compound, symmetry, system, method, result, measured
wurtzite boron arsenide, P63mc, temperature: 300, r2SCAN+rVV10, "largest principal value of the r2SCAN BTE lattice thermal conductivity tensor at room temperature 1161.07 W/m-K; Tr(κL)/3 of the isotopically pure material at room temperature (BTE, r2SCAN functional) 1226.43 W/m-K; fractional four-phonon contribution to the inverse lifetime of heat-carrying phonons at room temperature from Boltzmann transport theory at the r2SCAN level 24.2 %; thermal-conductivity-weighted median phonon mean free path at room temperature from r2SCAN BTE calculations 1020.4 nm; lattice thermal conductivity κa at room temperature from r2SCAN BTE calculations 1161.07 W/m-K; κ_lat,b (300 K, BTE, r2SCAN) 1161.07 W/m-K", "BAs (zincblende, F-43m): thermal conductivity = 1000 W/(m K) (single crystal, grown by CVT with NH4I)"
ScAl(BO3)2, R-3, "temperature: 300, grain: 20", r²SCAN, "largest principal value of the r2SCAN BTE lattice thermal conductivity tensor at room temperature 21.87 W/m-K; Tr(κL)/3 of the isotopically pure material at room temperature (BTE, r2SCAN functional) 21.05 W/m-K; fractional four-phonon contribution to the inverse lifetime of heat-carrying phonons at room temperature from Boltzmann transport theory at the r2SCAN level 3.0 %; thermal-conductivity-weighted median phonon mean free path at room temperature from r2SCAN BTE calculations 42.5 nm; lattice thermal conductivity κa at room temperature from r2SCAN BTE calculations 21.87 W/m-K; κ_lat,b (300 K, BTE, r2SCAN) 21.87 W/m-K", -
boron phosphide, P63mc, temperature: 300, r2SCAN+rVV10, "largest principal value of the r2SCAN BTE lattice thermal conductivity tensor at room temperature 400.99 W/m-K; Tr(κL)/3 of the isotopically pure material at room temperature (BTE, r2SCAN functional) 383.55 W/m-K; fractional four-phonon contribution to the inverse lifetime of heat-carrying phonons at room temperature from Boltzmann transport theory at the r2SCAN level 1.8 %; thermal-conductivity-weighted median phonon mean free path at room temperature from r2SCAN BTE calculations 684.7 nm; lattice thermal conductivity κa at room temperature from r2SCAN BTE calculations 400.99 W/m-K; κ_lat,b (300 K, BTE, r2SCAN) 400.99 W/m-K", BP (F-43m): thermal conductivity = 350 W/(m K) (300 K)
calcite-type aluminum orthoborate, R-3c, temperature: 300, r²SCAN, "largest principal value of the r2SCAN BTE lattice thermal conductivity tensor at room temperature 45.21 W/m-K; Tr(κL)/3 of the isotopically pure material at room temperature (BTE, r2SCAN functional) 44.96 W/m-K; fractional four-phonon contribution to the inverse lifetime of heat-carrying phonons at room temperature from Boltzmann transport theory at the r2SCAN level 3.0 %; thermal-conductivity-weighted median phonon mean free path at room temperature from r2SCAN BTE calculations 36.7 nm; lattice thermal conductivity κa at room temperature from r2SCAN BTE calculations 45.21 W/m-K; κ_lat,b (300 K, BTE, r2SCAN) 45.21 W/m-K", -
AgInTe2, I-42d, temperature: 300, r²SCAN, "largest principal value of the r2SCAN BTE lattice thermal conductivity tensor at room temperature 2.04 W/m-K; Tr(κL)/3 of the isotopically pure material at room temperature (BTE, r2SCAN functional) 1.90 W/m-K; r2SCAN four-phonon scattering fraction for heat-carrying modes at room temperature 31 %; thermal-conductivity-weighted median phonon mean free path at room temperature from r2SCAN BTE calculations 141.5 nm; lattice thermal conductivity κa at room temperature from r2SCAN BTE calculations 1.83 W/m-K; κ_lat,b (300 K, BTE, r2SCAN) 1.83 W/m-K", thermal conductivity = 1.55 W/(m K) (chalcopyrite)
Al2BiP, I-42d, -, r2SCAN+rVV10, largest principal value of the r2SCAN BTE lattice thermal conductivity tensor at room temperature 24.13 W/m-K, -
Lu2CrTh3O12, P-42m, temperature: 300, r²SCAN, "largest principal value of the r2SCAN BTE lattice thermal conductivity tensor at room temperature 6.83 W/m-K; Tr(κL)/3 of the isotopically pure material at room temperature (BTE, r2SCAN functional) 5.45 W/m-K; fractional four-phonon contribution to the inverse lifetime of heat-carrying phonons at room temperature from Boltzmann transport theory at the r2SCAN level 9.2 %; thermal-conductivity-weighted median phonon mean free path at room temperature from r2SCAN BTE calculations 19.4 nm; lattice thermal conductivity κa at room temperature from r2SCAN BTE calculations 6.83 W/m-K; κ_lat,b (300 K, BTE, r2SCAN) 6.83 W/m-K", -
BeS3Si, Pmna, -, r²SCAN, largest principal value of the r2SCAN BTE lattice thermal conductivity tensor at room temperature 11.51 W/m-K, -
cesium iodate, Pmn21, temperature: 300, r²SCAN, "largest principal value of the r2SCAN BTE lattice thermal conductivity tensor at room temperature 1.00 W/m-K; Tr(κL)/3 of the isotopically pure material at room temperature (BTE, r2SCAN functional) 0.93 W/m-K; fractional four-phonon contribution to the inverse lifetime of heat-carrying phonons at room temperature from Boltzmann transport theory at the r2SCAN level 16.0 %; thermal-conductivity-weighted median phonon mean free path at room temperature from r2SCAN BTE calculations 6.9 nm; lattice thermal conductivity κa at room temperature from r2SCAN BTE calculations 1.00 W/m-K; κ_lat,b (300 K, BTE, r2SCAN) 0.94 W/m-K", -
AsKS2, C2/c, temperature: 300, r2SCAN+rVV10, "largest principal value of the r2SCAN BTE lattice thermal conductivity tensor at room temperature 0.59 W/m-K; Tr(κL)/3 of the isotopically pure material at room temperature (BTE, r2SCAN functional) 0.53 W/m-K; fractional four-phonon contribution to the inverse lifetime of heat-carrying phonons at room temperature from Boltzmann transport theory at the r2SCAN level 15.7 %; thermal-conductivity-weighted median phonon mean free path at room temperature from r2SCAN BTE calculations 6.8 nm; lattice thermal conductivity κa at room temperature from r2SCAN BTE calculations 0.59 W/m-K; κ_lat,b (300 K, BTE, r2SCAN) 0.59 W/m-K", -
spinel magnesium gallate, -, temperature: 300, r²SCAN, "largest principal value of the r2SCAN BTE lattice thermal conductivity tensor at room temperature 22.40 W/m-K; Tr(κL)/3 of the isotopically pure material at room temperature (BTE, r2SCAN functional) 22.64 W/m-K; fractional four-phonon contribution to the inverse lifetime of heat-carrying phonons at room temperature from Boltzmann transport theory at the r2SCAN level 3.4 %; thermal-conductivity-weighted median phonon mean free path at room temperature from r2SCAN BTE calculations 147.8 nm; lattice thermal conductivity κa at room temperature from r2SCAN BTE calculations 22.40 W/m-K; κ_lat,b (300 K, BTE, r2SCAN) 22.40 W/m-K", "thermal conductivity = 16.26 W/(m K) (spinel, single crystal, 298 K)"
K8SnBi4, Fd-3m, temperature: 300, r2SCAN+rVV10, "largest principal value of the r2SCAN BTE lattice thermal conductivity tensor at room temperature 0.70 W/m-K; Tr(κL)/3 of the isotopically pure material at room temperature (BTE, r2SCAN functional) 0.70 W/m-K; fractional four-phonon contribution to the inverse lifetime of heat-carrying phonons at room temperature from Boltzmann transport theory at the r2SCAN level 6.5 %; thermal-conductivity-weighted median phonon mean free path at room temperature from r2SCAN BTE calculations 43.4 nm; lattice thermal conductivity κa at room temperature from r2SCAN BTE calculations 0.70 W/m-K; κ_lat,b (300 K, BTE, r2SCAN) 0.70 W/m-K", -